Simulation summary

crystal & space group & functional & incompressibility [GPa] & expt. \\
\hline
erbium orthovanadate & No. 141 & PBEsol & 147 & bulk modulus 134 GPa (single crystal, single-crystal XRD in helium) \\